{"formula": "Hg5 Mg1 S2 Te4", "sg": "P3m1, #156", "xc": "DFT (PBEsol)", "atomic volume [Å³/atom]": 31.2}
{"formula": "Ni1 Zr3", "sg": "Pm-3n, #223", "xc": "OFR2", "atomic volume [Å³/atom]": 19.1}
{"formula": "TiAgAl", "sg": "P63/mmc", "xc": "optB88-vdW", "atomic volume [Å³/atom]": 16.6}
{"formula": "Ag2 Al3 Hf3 Ir1", "sg": "P-62m, #189", "case": "at 12 GPa", "xc": "r2SCAN meta-GGA", "atomic volume [Å³/atom]": 16.6}
{"formula": "Ag1 Au1 Ga2 Se8", "sg": "P-1, #2", "xc": "DFT (PBEsol)", "atomic volume [Å³/atom]": 21.1}
{"formula": "C8H4N2", "sg": "P21/c, #14", "case": "at 0.5 GPa", "experimental value": "C8H4N2 (P21/c) at ambient pressure: volume = 11.77 Å³/atom (293 K, diffraction)", "xc": "rVV10", "atomic volume [Å³/atom]": 10.6}
{"formula": "Co1 Ir2 Mo1", "sg": "Cmcm, #63", "case": "(001) plane strained biaxially by -0.75%", "xc": "r2SCAN meta-GGA", "atomic volume [Å³/atom]": 13.3}
{"formula": "Al1 In3 N2 P2", "sg": "Cm, #8", "xc": "r2SCAN meta-GGA", "atomic volume [Å³/atom]": 18.7}
{"formula": "cotunnite-type PbBr2", "experimental value": "volume = 30.32 Å³/atom (diffraction)", "xc": "r2SCAN meta-GGA", "atomic volume [Å³/atom]": 31.6}
{"formula": "Ba2 H1 I1 O1", "sg": "P1, #1", "xc": "r2SCAN meta-GGA", "atomic volume [Å³/atom]": 29.5}
{"formula": "Al1 B4 P3 Sb2", "sg": "Imm2, #44", "xc": "PET-MAD-S 1.6 (machine-learned potential)", "atomic volume [Å³/atom]": 15.6}
{"formula": "Ni3 Ti2 V1", "sg": "R-3m, #166", "case": "uniaxially strained by +1% along [1-100]", "xc": "r2SCAN meta-GGA", "atomic volume [Å³/atom]": 13.0}
{"formula": "Ag1 Ba1 Lu1 S2 Te1", "sg": "Cmcm, #63", "xc": "r2SCAN meta-GGA", "atomic volume [Å³/atom]": 27.9}
{"formula": "Fe1 Ge2 Hf1 Mn1", "sg": "I-4m2, #119", "xc": "PET-OMat-S (machine-learned potential)", "atomic volume [Å³/atom]": 15.2}
{"formula": "Rb4Te3Se", "sg": "Pm", "case": "-1.5% biaxial strain in the (001) plane", "xc": "DFT (PBEsol)", "atomic volume [Å³/atom]": 36.0}
{"formula": "C1 Nb1 Ti1", "sg": "P-3m1, #164", "case": "P-3m1-type order, 12% pairs of dissimilar atoms", "xc": "SOGGA11", "atomic volume [Å³/atom]": 14.0}
{"formula": "Ge2 Ta1", "sg": "P6222, #180", "experimental value": "volume = 15.79 Å³/atom (diffraction)", "xc": "r2SCAN+rVV10", "atomic volume [Å³/atom]": 15.9}
{"formula": "CaAgCl6", "sg": "R-3m", "xc": "DFT-LDA", "atomic volume [Å³/atom]": 25.7}
{"formula": "Cd1 F6 Li1 Rb2", "sg": "Fm-3m, #225", "case": "(001) plane strained biaxially by -0.5%", "xc": "PET-MAD-S 1.6 (machine-learned potential)", "atomic volume [Å³/atom]": 14.7}
{"formula": "F1 H1 Zn1", "sg": "Pmn21, #31", "xc": "DFT (PBEsol)", "atomic volume [Å³/atom]": 10.0}
{"formula": "hexagonal La2O3", "experimental value": "La2O3 (Ia-3): volume = 18.62 Å³/atom (diffraction)", "xc": "DFT-LDA", "atomic volume [Å³/atom]": 15.6}
{"formula": "TlGeTe3", "sg": "P-31m", "xc": "rev-vdW-DF2", "atomic volume [Å³/atom]": 31.7}
{"formula": "CaMnIrGe2", "sg": "I-4m2", "xc": "DFT (PBEsol)", "atomic volume [Å³/atom]": 17.2}
{"formula": "Ba3 Nb2 O9 Sr1", "sg": "P63/mmc, #194", "case": "(0001) plane strained biaxially by +2%", "experimental value": "unstrained Ba3 Nb2 O9 Sr1 (P63/mmc): volume = 16.33 Å³/atom (diffraction)", "xc": "r2SCAN meta-GGA", "atomic volume [Å³/atom]": 17.0}